Simulation summary

Calculations on W₂SeTe₃ (P3m1) (-1.2% uniaxial strain along [11-20]) with LDA yield a cell volume per atom of 22.6 Å³ per atom. With PBE, we obtain for Ta₄NbWCN₅ (Pm) a min. W–1NN distance of 2.014 Å and a longest W–neighbour distance in the first coordination sphere of 2.027 Å. Calculations on fluorite-type MgF₂ with HSE06@PBE yield a computed minimum direct band gap of 9.334 eV. Experimentally, MgF2 (P42/mnm) has a band gap of 12.4 eV (reflectance). With MS2, we obtain for Mg₆ZnO₇ (R3̄m) (+2% uniaxial strain along [11-20], other dimensions held) a computed minimum direct band gap of 3.619 eV. Calculations on Ga2TeSe (P-6m2) (+1.6% uniaxial strain along [1-100], other dimensions held) with PBEsol+D3(BJ) yield an energy relative to the unstrained structure of 1.586 meV per atom and an axial stress under uniaxial loading (tensile positive) of 1.359 GPa. Calculations on C (Fd-3m) (at 2 GPa) with PBEsol yield a total (electronic + ionic) dielectric constant of 5.8. In the lab, C (diamond, Fd-3m) at ambient pressure shows a static permittivity of 5.68 (bulk). Calculations on LaZn₂Pt₃ (Cmmm) with PBEsol yield a lattice parameter a of 5.251 Å, a b lattice parameter of 9.356 Å, a c lattice constant of 4.328 Å, a density of 13.35 g cm⁻³, a mean NN distance of 2.692 Å and a min. Pt–1NN distance of 2.617 Å. With PBE+U, we obtain for Eu₃Zn₃Sb₄ (I4̄3d) a maximum local spin moment of 6.740 Bohr magnetons. Calculations on Mg2Co3Cu3C2 (P-4m2) (at 5 GPa) with r²SCAN yield a ΔV/V_0 of -2.633 %. With PBE+D3(BJ), we obtain for 2H-PbI₂ (-3.6% biaxial strain in the (0001) plane) a reciprocal of the direction-averaged inverse hole effective mass of 0.615 m_0, an energy relative to the unstrained structure of 9.663 meV per atom and a ⟨σ_∥⟩ (tension positive) of -1.072 GPa. Calculations on BAs (P6₃/mmc) (-3% biaxial strain in the (0001) plane) with GFN1-xTB (tight binding) yield an energy relative to the unstrained structure of 60.92 meV per atom and a ⟨σ_∥⟩ (tension positive) of -20.93 GPa. With MACE-MPA-0 (machine-learned potential), we obtain for NaBiO₂ (C2/c) (+1.5% uniaxial strain along [001]) an energy relative to the unstrained structure of 1.185 meV per atom and an axial stress under uniaxial loading (tensile positive) of 1.580 GPa.